Computed values

At the HSE06+D3 level, Pt2S3Se (space group C2/m, no. 12) shows a theoretical energy band gap of 1.54 eV.
According to HSE06, IrCoNi2Al4 (space group R-3m) has a DOS near E_F (about ±0.4 eV) of 0.176 states/eV per atom, a spin polarization near the Fermi level of 38.37 % and a largest single-site spin moment (m_max) of 1.548 μ_B.
At the r²SCAN level, CaLa3Pt2Si2 (space group Pm, no. 6) shows a DOS near E_F (about ±0.4 eV) of 0.682 states/eV per atom, a VRH shear modulus G of 22.15 GPa, a polycrystalline Young's modulus (Hill) of 60.28 GPa, a highest Γ-point phonon frequency of the simulation cell of 303.4 cm⁻¹, a formation energy referenced to the P21/m phases of Ca2PtSi and La2PtSi of -1.532 meV atom⁻¹ and a Poisson's ratio (Voigt–Reuss–Hill average) of 0.361.
According to optPBE-vdW, a FeIrGa(10-10) slab (space group P-62m, no. 189) (d_slab = 16.4 Å) has a magnetic moment of 0.98 Bohr magnetons per atom.
According to EAM (force field), CoCuAl2 (space group Fm-3m, no. 225) has a volume of 13.3 Å³ per atom.
At the HSE06 level, a Ge dopant on a Sn site in Pb5SnS5Se (space group P3m1, no. 156) (1 out of 4) (remark: doubtful: it includes the strain energy of another functional's geometry) shows a ΔE_sub of 0.48 eV.
According to HSE06, the (100) surface of MoRu4Al3 (space group I4/mmm) (10.6 Å film) has a DOS near E_F (about ±0.2 eV) of 0.373 states/eV per atom.
At the HSE06 level, a Sr2CuOsO6(100) slab (space group I4/m, no. 87) (d_slab = 8.0 Å) (remark: doubtful: it includes the strain energy of another functional's geometry) shows a surface energy of 0.91 J/m2.
At the r²SCAN level, an Ag dopant on a Pd site in PdCuZn2 (space group P4/mmm, no. 123) (1 out of 8) shows a ΔE_sub of 1.31 eV.
At the r²SCAN level, a (100) film of Pd8Ag (about 8 Å thick ({110} on the underlying cubic axes), with Co for the outermost Pd) shows a magnetic moment of 0.88 Bohr magnetons per atom.
At the MS-PBEl level, a sheet of ZrS3 (space group P21/m) (2 layers) shows a conduction band minimum below the vacuum level of 4.65 eV.
At the r²SCAN level, a ScW(001) slab (space group P4/nmm, no. 129) (d_slab = 22.5 Å) shows a DOS near E_F (about ±0.2 eV) of 0.748 states/eV per atom.
At the r²SCAN level, PuRu3C (space group Pm-3m, no. 221) shows a DOS near E_F (about ±0.4 eV) of 0.640 states/eV per atom, a spin polarization near the Fermi level of 38.41 % and a largest single-site spin moment (m_max) of 4.380 μ_B.
At the r²SCAN level, Sr2Ca2MgCdP4 (space group Cm, no. 8) shows an isotropic aggregate V_S of 3.116 km/s and an elastic-constant Debye temperature T_D of 351.1 K.
According to optPBE-vdW, neutral La on the Mg site in MgLaCuGa (space group F-43m, no. 216) (32-atom simulation cell) has a DOS near E_F (about ±0.4 eV) of 0.502 states/eV per atom.
At the HLE16 level, InAlP2 (space group Pmm2) shows a theoretical width of the largest electronic gap close to E_F of 2.242 eV and a theoretical HOMO-LUMO gap of 2.242 eV. When Al0.5In0.5P (alloy, F-43m) is measured, the smallest direct gap is 2.69 eV (film, 5 K).